DFT results

Q: What does PBE+D3(BJ) give for orthorhombic BiSbSe2I2 [Pmn21, #31] (under biaxial strain of -2.25% in the (010) plane)?
A: The elastic strain energy is 5.521 meV atom⁻¹ and the mean in-plane normal stress in the tension-positive convention is -1.328 GPa.

Task: estimate the PBEsol result for monoclinic Bi7Br3 [C2/m, #12] (at 3 GPa).
Answer: cell length a 15.37 Å, unit-cell parameter b 5.762 Å, unit-cell parameter c 7.127 Å, crystal density 9.598 g/cm^3, mean nearest-neighbour distance 2.956 Å and minimum first-shell distance around Br 2.791 Å

Task: estimate the PBEsol result for cubic Fe2LaBaO6 [Fm-3m, #225] (uniaxial strain ε = -2% along [111]).
Answer: net magnetization 0.65 μ_B/atom

Q: What does PBE+D3 give for tetragonal ordered In0.2Ga0.8N [I-4m2, #119]?
A: The volume is 12.5 Å³ per atom.

Task: estimate the SevenNet-l3i5 (machine-learned potential) result for tetragonal NiCo2RuSi8 [P4/mmm, #123] (at 8 GPa).
Answer: volume 12.9 Å³ per atom

Q: What does WC give for trigonal Re2SSe2Te [P3m1, #156]?
A: The density of states N(E) averaged over approximately EF ± 0.2 eV is 0.817 states/eV per atom.

When SnPt3 (Pm-3m) at ambient pressure is measured, the volume is 16.00 Å³/atom (diffraction).
Task: estimate the r2SCAN result for L12 SnPt3 [Pm-3m, #221] (at 6 GPa).
Answer: volume 16.0 Å³ per atom

Q: What does PBEsol give for tetragonal Pt2LuSi2 [I4/mmm, #139]?
A: The enthalpy of formation is -1.00 eV/atom.

In experiments on unstrained ZnGeN2 (Pna21), the band gap is 3.3 eV (approximate value).
Q: What does HSE06@PBE give for orthorhombic ZnGeN2 [Pna21, #33] (under biaxial strain of +1.5% in the (001) plane)?
A: The calculated smallest valence-to-conduction band gap at the same k-point is 3.133 eV.

Task: estimate the PBEsol result for rhombohedral TaNbLi2O6 [R-3, #148] (ordered, space group R-3, 100% unlike pairs).
Answer: reciprocal of the direction-averaged inverse hole effective mass 1.816 mₑ

Task: estimate the PBEsol result for hexagonal MnN [P63mc, #186] (under biaxial strain of +1% in the (0001) plane).
Answer: volume 9.6 Å³ per atom

Q: What does WC give for cubic Co3N4 [Fd-3m, #227]?
A: The density of states N(E) averaged over approximately EF ± 0.4 eV is 0.787 states/eV per atom.